Computed values

Crystal; Space group; expt.; Method; Modulus of rigidity [GPa]; Young's modulus of elasticity [GPa]
TaMoN; P4/nmm; -; DFT (LDA); 191; 483
TiTeSe; P2₁/m; -; r²SCAN+rVV10; 20; 48
Lu₃SbO₇; Cmcm; -; r²SCAN+rVV10; 104; 263
Mg₂ZnS₃; Fdd2; -; DFT-r2SCAN; 25; 66
TiAuGa₂; P4/mmm; -; DFT-r2SCAN; 51; 135
Pd₂ZrIn; Fm3̄m; -; DFT-r2SCAN; 35.6; 99.2
AlMoO₄; Cmmm; -; DFT-r2SCAN; 136; 345
Na2MgGeO4; Pc; -; DFT-r2SCAN; 33; 86
TiMoB₂; Amm2; -; r²SCAN+rVV10; 229; 541
Pb₇SnTe₈; Fm3̄m; -; r²SCAN+rVV10; 28; 70
LaAlH₆; R3̄m; -; DFT-r2SCAN; 47; 116
LaAu; Cmcm; -; r²SCAN+rVV10; 18; 51
Sc₂Pt₃Si₅; Ibam; -; DFT-r2SCAN; 51; 138
Mg₂Co₃Si; P6₃/mmc; -; DFT-r2SCAN; 81; 200
SrAg₄Al₆; P6̄m2; -; DFT-r2SCAN; 31; 82
YRuGa₃; Pm3̄m; -; DFT-r2SCAN; 66; 167
Pd₅PbSe₂; I4/mmm; -; DFT-r2SCAN; 21; 52
Y₂Si₂O₇; P2₁/m; Y2Si2O7 (C2/m): shear modulus 65 GPa, Young's modulus 170 GPa; r²SCAN+rVV10; 63; 161
Y₂GaTe; P6₃/mmc; -; DFT-PBEsol; 29; 75
PbGa₂O₄; Ama2; -; DFT-r2SCAN; 34; 87
HoAu3; Pmmn; -; DFT-r2SCAN; 32; 87
MnCo₃; Fm3̄m; -; DFT-r2SCAN; 103; 260
Nb₆OsPd; Pm3̄; -; DFT-r2SCAN; 92; 242
LiSn₄Te₅; I4/mmm; -; r²SCAN+rVV10; 19; 50